DFT results

[HSE06@PBE] HgZnS2 in P3m1, +0.8% uniaxial strain along [0001]: theoretical lowest direct band-gap energy E_dir = 1.263 eV
[B3LYP] Hf3ZrO8 in P-42m: theoretical lowest direct band-gap energy E_dir = 6.477 eV
[B3LYP] Hg₂Cd₂SeSTe₂ in Pmm2, #25: theoretical lowest direct band-gap energy E_dir = 0.952 eV
[PBE0@PBE] GeSiO4 in C2, +1.6% biaxial strain in the (001) plane: theoretical lowest direct band-gap energy E_dir = 7.047 eV
[PBE0@PBE] Ga2TeSe in R3m, +0.75% uniaxial strain along [1-100] (remark: doubtful: the step to a band edge, which was taken from another method's bands, may not hold here): theoretical lowest direct band-gap energy E_dir = 1.015 eV [experimental value: GaTe0.5Se0.5 (alloy, monoclinic, C2/m): band gap = 1.8 eV (nanostructure, photoluminescence)]
[PBE0] In3SbP2 in I-4m2: theoretical lowest direct band-gap energy E_dir = 0.903 eV
[r²SCAN] GeSi₃ in Cmcm, #63: theoretical lowest direct band-gap energy E_dir = 0.761 eV
[HSE06@PBE] Ga₄AsP₃ in P4̄3m, #215, uniaxial strain ∥ [110]: +2.4%, transverse dimensions constant: theoretical lowest direct band-gap energy E_dir = 1.687 eV
[HSE06@PBE] MgZnO₂ in P3m1, #156: theoretical lowest direct band-gap energy E_dir = 3.229 eV [experimental value: MgZnO2 (alloy, P63mc): band gap = 4.5 eV (film)]
[revPBE] BeCd2ZnSe4 in Pm, -0.75% biaxial strain in the (100) plane: theoretical lowest direct band-gap energy E_dir = 1.052 eV
[HSE06@PBE] Ga₄SeS₃, two-dimensional (2D) nanosheet, in-plane uniaxial ε = -1.6%, ⊥ shortest lattice translation: theoretical lowest direct band-gap energy E_dir = 3.339 eV
[HSE06@PBE] SbSI (antimony sulfoiodide) in P2₁/m, #11, uniaxial strain ∥ [100]: -1.5%, transverse dimensions constant: theoretical lowest direct band-gap energy E_dir = 2.065 eV [experimental value: unstrained SbSI (phase not stated): smallest direct gap = 2.03 eV (thermoabsorption)]
[GGA-PBEsol] HfTi₃O₈ in I4̄2m, #121: theoretical lowest direct band-gap energy E_dir = 2.536 eV
[LDA] Sn₄S₇Te in R3m, #160, (0001)-plane biaxial strain: +2%, cell clamped out of plane: theoretical lowest direct band-gap energy E_dir = 0.219 eV
[HSE06@PBE] Ga₅AlAs₆ in Cm, #8, +1.5% equibiaxial strain in (001) (remark: doubtful: a single step from semilocal orbitals may not be sound here): theoretical lowest direct band-gap energy E_dir = 0.691 eV
[LDA] Mg₃ZnS₄ in C2/m, #12, +2.4% equibiaxial strain in (010): theoretical lowest direct band-gap energy E_dir = 1.585 eV
[HSE] GaAs (gallium arsenide), +4.5% axial strain in the [110] direction: theoretical lowest direct band-gap energy E_dir = 0.681 eV [experimental value: unstrained GaAs (F-43m): band gap = 1.43 eV (bulk)]
[LDA] hexagonal lithium phosphide in P6₃/mmc, #194: theoretical lowest direct band-gap energy E_dir = 2.042 eV
[AM05] InGaSeTe in C2, #5: theoretical lowest direct band-gap energy E_dir = 0.498 eV
[HSE06@PBE] YLuO₃ in P3m1, #156, +2.4% axial strain in the [0001] direction: theoretical lowest direct band-gap energy E_dir = 6.151 eV
[HSE06@PBE] SiO2 in I-4, +0.75% biaxial strain in the (110) plane: theoretical lowest direct band-gap energy E_dir = 7.383 eV [experimental value: unstrained SiO2 (P42/mnm): optical gap = 8.75 eV (single crystal, 290 K, optical absorption threshold)]
[WC] Sc₃InN₄ in Pm3̄m, #221, at 20 GPa (remark: doubtful: the gap is so narrow that the bands may be crossed or inverted): theoretical lowest direct band-gap energy E_dir = 0.569 eV
[PBE0] PbCdI4 in P2/m: theoretical lowest direct band-gap energy E_dir = 3.892 eV
[HSE06@PBE] Zn2InAlO5 in P63/mmc: theoretical lowest direct band-gap energy E_dir = 3.454 eV